| Compound | Symmetry | Case | experiment | Method | Remark | Result |
|---|---|---|---|---|---|---|
| (01-12)-oriented delafossite GaAgO2 surface | #166 | - | - | r2SCAN+rVV10 | - | ionisation potential from a semi-local functional 5.75 eV; electron affinity at the semilocal level 4.66 eV |
| AlLuO3 | #11 | - | - | r²SCAN | - | modulus of rigidity 73 GPa; Young's modulus E 192 GPa |
| AgHfF7 | P21 | (001) surface | - | HSE06, as a correction to r2SCAN+rVV10 | a learned potential puts a cut that couldn't be used 0.06 J/m² lower | ionization energy (HSE06) 10.93 eV; E_vac − E_CBM (HSE06, most stable face) 8.54 eV |
| Pb2Sc | #180 | - | - | HSE06 | - | ΔEf -0.22 eV per atom |
| PtPd2Nb | #59 | - | - | r²SCAN | - | bulk modulus 228 GPa |
| (010)-oriented Bi2PtBa6 surface | #71 | - | - | r2SCAN+rVV10 | - | γ_surf 0.42 J m⁻² |
| OsV15B16 | #115 | dilute Os solute | - | r²SCAN | - | enthalpy of solution of the dopant 0.26 eV; enthalpy of solution of the dopant at saturation 0.26 eV; impurity relaxation volume Ω_rel 1.2 Å3; dopant–vacancy binding energy 0.81 eV |
| Fe2Cu | C2/m | (001) surface, slab: large | - | RPBE | - | RPBE ΔE_ads(*H) -0.04 eV; RPBE ΔE_ads(*Cl) -0.79 eV; difference in energy of adsorption (H minus Cl) at the GGA-RPBE level 0.74 eV |
| monoclinic Lu2O3 | - | - | Lu2O3 (I213): volume = 13.94 Å³/atom (diffraction) | r²SCAN | - | volume 12.8 Å3/atom |
| ReSc2Si2 | #12 | - | - | r²SCAN | - | volumetric mass density 6.28 g/cm³; energy above the lowest-energy combination of other phases 37 meV atom⁻¹; cohesive energy of the solid 5.71 eV per atom; DOS at EF 0.45 per eV per atom |
| TiTl2O5 | #62 | start: r²SCAN | - | G0W0@r2SCAN | - | smallest direct quasiparticle gap from G0W0 on top of r2SCAN 1.78 eV; Eg,dir − Eg (G0W0 on r2SCAN) 0.00 eV |
| Ag2BiCuAl4O12 | P-1 | - | - | r²SCAN | - | volume 9.8 Å3/atom |
| (20-1)-oriented ordered CuGaTe0.5Se1.5 surface | #5 | - | - | r²SCAN | - | γ_surf 0.42 J m⁻² |
| Cr2GeC MAX phase | P63/mmc | (10-12) surface | - | r²SCAN | - | γ_surf 1.65 J m⁻² |
| Sn4Rh2MnRb3O14 | #2 | - | - | HSE06 | - | calculated direct gap Eg^dir 3.23 eV |
| CrSbSe3 | #62 | - | - | r2SCAN+rVV10 | - | modulus of rigidity 25 GPa; Young's modulus E 63 GPa |